{"formula": "wurtzite GaN", "sg": "P63mc", "case": "(10-10) surface, 11.0 Å film", "xc": "PBEsol", "calculated band gap [eV]": 1.63, "observed": "bulk GaN (P63mc): band gap 3.34 eV"}
{"formula": "monoclinic AgAl3Cu2", "sg": "P2/m, No. 10", "xc": "LDA", "calculated band gap [eV]": 0.00}
{"formula": "rhombohedral GeMgN2", "sg": "R-3m, No. 166", "case": "(11-20)-oriented surface, 8.9 Å film", "xc": "PBE", "calculated band gap [eV]": 0.63, "observed": "GeMgN2 (Pna21): band gap 4.28 eV (film, optical transmittance)"}
{"formula": "monoclinic GeNiPd2PtSi3", "sg": "Pm, No. 6", "xc": "PBEsol", "calculated band gap [eV]": 0.00}
{"formula": "full-Heusler Mn2SiV", "case": "(110)-oriented surface, 5.9 Å film", "xc": "PBEsol", "remark": "doubtful", "calculated band gap [eV]": 0.00}
{"formula": "tetragonal Pd4S", "sg": "P-42_1c, No. 114", "xc": "rev-vdW-DF2", "calculated band gap [eV]": 0.00}
{"formula": "monoclinic Ga2Te4Zn", "sg": "C2, No. 5", "xc": "r2SCAN", "calculated band gap [eV]": 1.47, "observed": "Ga2Te4Zn (phase not stated): band gap 1.35 eV (298 K, structure uncertain)"}
{"formula": "monoclinic Cd5STe4", "sg": "Cm, No. 8", "xc": "PBE", "remark": "doubtful: it relaxed to a cell whose proportions differ from the given one's by over 8%", "calculated band gap [eV]": 0.29}
{"formula": "trigonal AlAsGaSb", "sg": "P3m1, No. 156", "xc": "HSE06@PBE", "calculated band gap [eV]": 0.87}
{"formula": "hexagonal Ag2Th", "sg": "P6/mmm, No. 191", "case": "(10-11)-oriented surface, 10.3 Å film", "xc": "r2SCAN+D3(BJ)", "calculated band gap [eV]": 0.00}
{"formula": "Ta2CS", "case": "(11-20) film, about 8 Å thick (on the ordered crystal's own axes), with B for the outermost C", "xc": "PBEsol", "calculated band gap [eV]": 0.00}
{"formula": "trigonal AlGaN2", "sg": "P3m1, No. 156", "case": "(11-20)-oriented surface, 9.4 Å film", "xc": "HSE06", "calculated band gap [eV]": 3.61}
{"formula": "rhombohedral BiNaSSe", "sg": "R3m, No. 160", "case": "(11-20)-oriented surface, 8.2 Å film", "xc": "HSE06@PBE", "calculated band gap [eV]": 2.30}
{"formula": "As2Se3", "sg": "R-3m", "case": "sheet, 1 layer", "xc": "HSE06+D3(BJ)", "calculated band gap [eV]": 1.23, "observed": "bulk As2Se3 (amorphous): optical gap 1.76 eV (Tauc plot)"}
{"formula": "orthorhombic Al6CoIr5", "sg": "Cmmm, No. 65", "case": "(010)-oriented surface, 19.1 Å film", "xc": "r2SCAN", "calculated band gap [eV]": 0.00}
{"formula": "orthorhombic Cl3IK4Na4O2", "sg": "Amm2, No. 38", "xc": "LDA", "calculated band gap [eV]": 1.05}
{"formula": "monoclinic Ge8S4Se3Te", "sg": "Cm, No. 8", "xc": "LDA", "calculated band gap [eV]": 0.76}
{"formula": "hexagonal STeW", "sg": "P6_3mc, No. 186", "case": "2D sheet, 2 layers", "xc": "PBE+D3(BJ)", "remark": "doubtful: the gap is so narrow that the bands may be crossed or inverted", "calculated band gap [eV]": 0.12}
{"formula": "rhombohedral Cd4S3Te", "sg": "R-3m, No. 166", "case": "(11-20)-oriented surface, 7.8 Å film", "xc": "AM05", "calculated band gap [eV]": 0.37}
{"formula": "rhombohedral GeN2Zn", "sg": "R-3m, No. 166", "xc": "LDA", "calculated band gap [eV]": 0.66, "observed": "GeN2Zn (Pna21): band gap 3.4 eV (vapor-liquid-solid grown, photoluminescence)"}
{"formula": "marcasite-type FeSe2", "sg": "Pnnm", "case": "(100) surface, 21.2 Å film", "xc": "SCAN", "calculated band gap [eV]": 0.00, "observed": "bulk FeSe2 (Pnnm): band gap 0.9 eV"}
{"formula": "rhombohedral C2CaCdO6", "sg": "R-3, No. 148", "xc": "HSE06@PBE", "calculated band gap [eV]": 5.51}
{"formula": "AlSb", "xc": "HSE06@PBE", "calculated band gap [eV]": 1.75, "observed": "band gap 1.62 eV (300 K)"}
{"formula": "monoclinic Br3I3KLi3Tl2", "sg": "Cm, No. 8", "xc": "HSEsol", "calculated band gap [eV]": 3.24}